[PBEsol] ZrSn3S8 (R-3m), As substituting for S (next to 3 Sn), 1 in 16: substitutional energy = 1.7 eV
[PW91] ordered Al1.5Ga0.5O3 (R3) (remark: doubtful: it includes the strain energy of another functional's geometry): formation energy = -2.7 eV per atom
[PBEsol] Na2CuF4 (P21/c): a-axis length = 3.302 Å, b-axis length = 9.216 Å, cell parameter along the c axis = 5.630 Å; vs lab value: a = 3.267 Å (single crystal, single-crystal X-ray diffraction, on the paper's own axes)
[PBE] InAlO3(11-20) surface (R3m), 11.5 Å thick film: IP = 6.4 eV
[SCAN] CoSi2 (I4/mmm), Al substituting for Si, under -1.2% of biaxial strain in the (001) plane, 1 in 16: density of electronic states g(E) within roughly 0.4 eV on either side of the Fermi level = 0.379 states/eV per atom
[r2SCAN] ScRuGe(10-10) surface (P-62m), 11.9 Å thick film: E_vac − E_F = 4.0 eV
[SevenNet-l3i5 (machine-learned potential)] CdZn2SSe2(11-20) surface (P3m1), 10.1 Å thick film: specific surface energy = 0.3 J/m2
[r2SCAN] hexagonal LiO, neutral vacancy on the Li sublattice (V_Li) (site 1 of 2), 32-atom host supercell: average outward displacement of the defect's nearest neighbors = 0.081 Å, largest host-atom relaxation distance = 0.121 Å